Calculated properties

Compound	Space group	Case	Method	Average volume per atom [Å³/atom]	experiment
LiPdGa$_{2}$ intermetallic	Fm$\bar{3}$m	+2.4% (001) biaxial strain	PBEsol	14	unstrained LiPdGa2 (Fm-3m): volume 13.87 Å³/atom (diffraction)
silver indium chromium selenide (AgInCr$_{4}$Se$_{8}$)	F$\bar{4}$3m	-2.25% (111) biaxial strain	MACE-MPA-0 (machine-learned potential)	22	-
Y2Sc3N5	R-3m	-3% biaxial strain in the (0001) plane	PET-OMat-S (machine-learned potential)	12	-
zinc-blende CdSe	-	-	LDA	27	CdSe (P63mc): volume 28.05 Å³/atom (diffraction)
ordered Zn$_{0.5}$Cd$_{0.5}$Te	P$\bar{4}$m2	under 4.5 GPa pressure	PBE+D2	29	-
potassium bismuth oxide (KBiO$_{2}$)	R$\bar{3}$m	-	PBE	18	KBiO2 (C2/c): volume 18.92 Å³/atom (diffraction)
Zr2TiN3	C2/m	C2/m order with 44% unlike pairs	PBE	11	-
Zn$_{3}$S$_{2}$Se	I$\bar{4}$m2	-	LAK	21	-
cadmium zinc oxide (Cd$_{5}$ZnO$_{6}$)	Cm	-	PBEsol	14	-
CuH$_{2}$N	I$\bar{4}$	under 2 GPa pressure	optB88-vdW	10	-
Si$_{2}$GeN$_{4}$	P2$_{1}$/m	uniaxially strained by -2% along [100]	PET-OMat-S (machine-learned potential)	11	-
Ni$_{3}$CoSiGe$_{3}$	Pm	-	r2SCAN	13	-
zinc tin oxide (ZnSnO$_{2}$)	P4mm	under 2 GPa pressure	rev-vdW-DF2	16	-
lanthanum yttrium titanium oxide (La$_{2}$YTi$_{3}$O$_{9}$)	P$\bar{3}$m1	under 8 GPa pressure	PET-OMat-S (machine-learned potential)	12	-
zirconium titanium molybdenum silicide (ZrTi$_{2}$MoSi$_{8}$)	C222	-	PBE	15	-
rock-salt CsI	-	+3% (001) biaxial strain	PET-MAD-S 1.6 (machine-learned potential)	62	unstrained CsI (Pm-3m): volume 47.62 Å³/atom (diffraction)